First-principles data

fct CoPt, point defect Si(Co), 1-in-16 replacement
functional: hybrid DFT (HSE06)
remark: doubtful: it includes the strain energy of another functional's geometry
substitution energy: -1.67 eV

rhombohedral LiLa2FeO6 (R-3), point defect Br(Li), 1-in-4 replacement
functional: DFT (PBEsol)
remark: not the ground state; doubtful: the moment doesn't fit the electron count, so bands are partly filled on this k-mesh
net spin moment of the cell: 12.59 μB
largest spin moment on one atom: 2.607 μB

MAX-phase Ti2GaN, point defect Ag(Ti), 1-in-16 replacement
functional: PET-MAD-S 1.6 (machine-learned potential)
substitution energy: 3.65 eV

orthorhombic Sr2ZnO3 (Immm), point defect S(O) (next to 1 Zn), 1-in-15 replacement
functional: AK13
theoretical widest gap near the Fermi level: 2.124 eV
theoretical gap between filled and empty levels: 2.124 eV

CaMgSbI, point defect Ag(Ca) in a sheet, 1-in-8 replacement
functional: PBEsol+D3(BJ)
remark: doubtful
work function: 5.92 eV

tetragonal Mg2InBi (P4/mmm), point defect Pb(Bi), 1-in-8 replacement
functional: DFT (r2SCAN)
density of states within about 0.4 eV of the Fermi level: 0.353 states/eV per atom

MnRu2RhGa2 (C2/m)
functional: hybrid DFT (HSE06)
remark: not the ground state
density of states within about 0.4 eV of the Fermi level: 0.339 states/eV per atom
spin polarisation near the Fermi level: 28.38 %
largest spin moment on one atom: 4.055 μB

Cd2Sn2AsSb3 (C2), neutral As-on-Sn antisite, 32-atom cell, from the pure elements
functional: PET-OMat-S (machine-learned potential)
defect formation energy: 0.81 eV

tetragonal YCu2O4 (I4_1/a), point defect Gd(Y), 1-in-4 replacement
functional: SevenNet-0 (machine-learned potential)
substitution energy: 0.16 eV

monoclinic PbBi2Te3Se (Pm)
functional: r2SCAN+rVV10
mean electron mass: 0.15 electron masses

orthorhombic Ag4Pd2InSb (Immm)
functional: MS-PBEl
volume: 17.9 Å³ per atom

monoclinic Cu2Al2S3Se (C2), point defect Pb(Al), 1-in-8 replacement
functional: DFT (PBEsol)
substitution energy: 2.69 eV

rhombohedral InGaSTe (R3m), isolated sheet, 2L
functional: HISS
remark: doubtful
ionization potential: 6.71 eV

monoclinic K2TeBr6 (P2_1/c), point defect Cl(Br) (site 1 of 3), doped with 4.17% chlorine
functional: evGW0@r2SCAN
theoretical widest gap near the Fermi level: 4.282 eV
theoretical gap between filled and empty levels: 4.282 eV
expt.: undoped K2TeBr6 (P21/c): optical gap 2.17 eV (optical)

trigonal Co3PtNi2 (P3m1)
functional: EAM (force field)
remark: without LO-TO splitting
top optical phonon: 306 cm⁻¹

trigonal HfPd3Ga2 (P-3m1), point defect V(Pd)^0 (next to 7 Ga, 1 Hf and 6 Pd), 36-atom supercell, referenced to the pure elements
functional: DFT (PBEsol)
defect formation energy: 1.40 eV